First-principles data

MgHgTe2 (space group I-42d), at 1 GPa by r2SCAN => lattice constant a 6.447 Å, lattice constant c 13.00 Å, density 5.902 g/cm³, mean distance to the nearest neighbour 2.785 Å, shortest distance from Hg to its first shell of neighbours 2.828 Å, longest distance from Hg to its first shell of neighbours 2.828 Å
Y3LuO (space group Pm-3m) by r2SCAN => lattice constant a 4.922 Å, density 6.374 g/cm³, mean distance to the nearest neighbour 2.665 Å, mean distance from Lu to its 12 nearest neighbours 3.480 Å
Pb6CdSe7 (space group I4/mmm, no. 139), -1% isotropic strain within the (110) plane by HSE06 => lattice constant a 4.325 Å, lattice constant c 42.16 Å, density 8.037 g/cm³, mean distance to the nearest neighbour 2.912 Å, shortest distance from Cd to its first shell of neighbours 2.747 Å, longest distance from Cd to its first shell of neighbours 3.077 Å
Ag3SnF7 (space group Cm) by PBEsol => lattice constant a 7.637 Å, lattice constant c 6.213 Å, density 6.116 g/cm³, mean distance to the nearest neighbour 2.123 Å, β of the conventional cell 120.1 °, shortest distance from Ag to its first shell of neighbours 2.250 Å
ZrNbSe4 (space group I-4m2, no. 119), -1% strain applied along the [001] axis by PBEsol => lattice constant a 5.180 Å, lattice constant c 10.04 Å, density 6.162 g/cm³, mean distance to the nearest neighbour 2.593 Å, shortest distance from Nb to its first shell of neighbours 2.594 Å, longest distance from Nb to its first shell of neighbours 2.609 Å
PbBrI (space group P2_1/m, no. 11), -1% isotropic strain within the (100) plane by r²SCAN+rVV10 => lattice constant a 7.429 Å, lattice constant b 4.439 Å, lattice constant c 7.675 Å, density 5.853 g/cm³, mean distance to the nearest neighbour 3.098 Å, shortest distance from Pb to its first shell of neighbours 3.044 Å
Y3GaO6 (space group Cmc21), at 12 GPa by r2SCAN => lattice constant a 8.630 Å, lattice constant b 10.81 Å, lattice constant c 5.305 Å, density 5.804 g/cm³, mean distance to the nearest neighbour 1.997 Å [lab value: Y3GaO6 (Cmc21): a = 8.843, b = 11.098, c = 5.398 Å (powder, 295 K, X-ray diffraction, on the paper's own axes)]
In2GaAlAs3P (space group Cm) by HSE06 => lattice constant a 13.68 Å, lattice constant b 4.127 Å, lattice constant c 7.153 Å, density 4.857 g/cm³, mean distance to the nearest neighbour 2.461 Å, β of the conventional cell 99.83 °
NaBiHf2O6 (space group R3, no. 146), +2% strain applied along the [11-20] axis by r2SCAN => lattice constant a 5.703 Å, lattice constant c 14.23 Å, density 8.408 g/cm³, mean distance to the nearest neighbour 2.112 Å, shortest distance from Na to its first shell of neighbours 2.483 Å, longest distance from Na to its first shell of neighbours 2.619 Å
Mg5TiAl2 (space group C222, no. 21) by r2SCAN => lattice constant a 6.094 Å, lattice constant b 8.503 Å, lattice constant c 6.107 Å, density 2.344 g/cm³, mean distance to the nearest neighbour 2.965 Å
CN (space group Pnnm, no. 58) by r2SCAN => lattice constant a 3.938 Å, lattice constant b 5.295 Å, lattice constant c 2.366 Å, density 3.502 g/cm³, mean distance to the nearest neighbour 1.428 Å, shortest distance from N to its first shell of neighbours 1.428 Å [lab value: a = 3.935 Å (single crystal, synchrotron single-crystal XRD, on the paper's own axes)]
Ca4TaNbN6 (space group C2, no. 5) by r2SCAN => lattice constant a 10.33 Å, lattice constant b 6.730 Å, lattice constant c 5.933 Å, density 4.673 g/cm³, mean distance to the nearest neighbour 2.102 Å, β of the conventional cell 116.8 °
FeTaF6 (space group Fm-3m, no. 225) by r2SCAN => lattice constant a 8.030 Å, density 4.500 g/cm³, mean distance to the nearest neighbour 1.973 Å, shortest distance from Ta to its first shell of neighbours 1.962 Å, longest distance from Ta to its first shell of neighbours 1.962 Å
In2Sc2Ni (space group Fmmm, no. 69) by r2SCAN (remark: doubtful: the k-mesh, or the interpolation on it, may be too coarse) => lattice constant a 4.459 Å, lattice constant b 4.423 Å, lattice constant c 20.60 Å, density 6.184 g/cm³, mean distance to the nearest neighbour 2.882 Å, mean distance from In to its 12 nearest neighbours 3.244 Å
AgAlS2 (space group P-4m2, no. 115), 0.5 GPa by r2SCAN => lattice constant a 3.720 Å, lattice constant c 6.081 Å, density 3.926 g/cm³, mean distance to the nearest neighbour 2.339 Å, shortest distance from S to its first shell of neighbours 2.269 Å, longest distance from S to its first shell of neighbours 2.548 Å [lab value: AgAlS2 (chalcopyrite, I-42d) at ambient pressure: density = 3.94 g/cm³]
CsCdSb (space group P6_3/mmc, no. 194) by HSE06 => lattice constant a 4.874 Å, lattice constant c 11.99 Å, density 4.940 g/cm³, mean distance to the nearest neighbour 3.247 Å
Li2LaAlO4 (space group I-42m, no. 121) by r2SCAN => lattice constant a 5.187 Å, lattice constant c 6.660 Å, density 4.518 g/cm³, mean distance to the nearest neighbour 1.907 Å
RbK2H2F (space group I4/mmm, no. 139), +0.75% isotropic strain within the (001) plane by r2SCAN => lattice constant a 4.019 Å, lattice constant c 16.83 Å, density 2.256 g/cm³, mean distance to the nearest neighbour 2.786 Å, shortest distance from K to its first shell of neighbours 2.758 Å, longest distance from K to its first shell of neighbours 2.844 Å
HfTiO4 (space group I41md), +3.6% uniaxial strain along [001] by HSE06 => lattice constant a 6.589 Å, lattice constant c 6.394 Å, density 6.947 g/cm³, mean distance to the nearest neighbour 1.974 Å, shortest distance from O to its first shell of neighbours 1.932 Å, mean transverse strain -1.169 % [lab value: unstrained HfTiO4 (Pbcn): density = 7.21 g/cm³]
NiPt5Cu4Ga2 (space group C2/m, no. 12), 12 GPa by r2SCAN => lattice constant a 7.761 Å, lattice constant b 6.848 Å, lattice constant c 6.068 Å, density 15.51 g/cm³, mean distance to the nearest neighbour 2.553 Å, shortest distance from Ni to its first shell of neighbours 2.576 Å
PbSnTe2 (space group R3m) by HSE06 => lattice constant a 4.447 Å, lattice constant c 24.52 Å, density 6.894 g/cm³, mean distance to the nearest neighbour 3.061 Å
CaBi (space group P6_3/mmc, no. 194), -0.8% isotropic strain within the (0001) plane by r2SCAN => lattice constant a 4.857 Å, lattice constant c 6.720 Å, density 6.026 g/cm³, mean distance to the nearest neighbour 3.269 Å, shortest distance from Ca to its first shell of neighbours 3.269 Å, longest distance from Ca to its first shell of neighbours 3.269 Å
Zr4CoNi (space group I422, no. 97) by r2SCAN => lattice constant a 6.384 Å, lattice constant c 5.366 Å, density 7.327 g/cm³, mean distance to the nearest neighbour 2.714 Å, mean distance from Ni to its 10 nearest neighbours 2.720 Å
ordered Mg0.75Zn0.25O (space group Pm-3m, no. 221), -4.5% strain applied along the [111] axis by r2SCAN => lattice constant a 4.184 Å, density 4.595 g/cm³, mean distance to the nearest neighbour 2.092 Å, shortest distance from Zn to its first shell of neighbours 2.092 Å, longest distance from Zn to its first shell of neighbours 2.092 Å, mean transverse strain 0.980 %
Mg2C3 (space group Pnnm) by r2SCAN => lattice constant a 5.264 Å, lattice constant b 6.401 Å, lattice constant c 3.718 Å, density 2.244 g/cm³, mean distance to the nearest neighbour 1.671 Å [lab value: a = 5.279 Å (powder X-ray diffraction, on the paper's own axes), density = 2.21 g/cm³ (X-ray density)]
B2 NiAl by r2SCAN => lattice constant a 2.861 Å, density 6.075 g/cm³, mean distance to the nearest neighbour 2.478 Å, shortest distance from Ni to another atom 2.478 Å [lab value: a = 2.887 Å (298 K), density = 5.86 g/cm³]
InAl6N7 (space group R3m, no. 160), +0.5% strain applied along the [0001] axis by r2SCAN => lattice constant a 3.143 Å, lattice constant c 54.72 Å, density 3.987 g/cm³, mean distance to the nearest neighbour 1.903 Å, shortest distance from Al to its first shell of neighbours 1.862 Å, longest distance from Al to its first shell of neighbours 1.921 Å
AgZn2Al3 (space group P2/m, no. 10) by r2SCAN => lattice constant a 3.994 Å, lattice constant b 3.967 Å, lattice constant c 6.286 Å, density 5.593 g/cm³, mean distance to the nearest neighbour 2.782 Å, mean distance from Ag to its 12 nearest neighbours 2.828 Å
NbIrPb (space group F-43m, no. 216) by r2SCAN => lattice constant a 6.289 Å, density 13.15 g/cm³, mean distance to the nearest neighbour 2.723 Å
AcKSe2 (space group R-3m, no. 166), -2% isotropic strain within the (0001) plane by r2SCAN => lattice constant a 4.484 Å, lattice constant c 23.34 Å, density 5.197 g/cm³, mean distance to the nearest neighbour 3.178 Å, shortest distance from K to its first shell of neighbours 3.373 Å, longest distance from K to its first shell of neighbours 3.373 Å
FeTaO4 (space group F222) by r2SCAN => lattice constant a 5.453 Å, lattice constant b 5.454 Å, lattice constant c 9.924 Å, density 6.769 g/cm³, mean distance to the nearest neighbour 1.976 Å
ZnAlPSe (space group R3m, no. 160) by r2SCAN => lattice constant a 3.924 Å, lattice constant c 19.34 Å, density 3.909 g/cm³, mean distance to the nearest neighbour 2.371 Å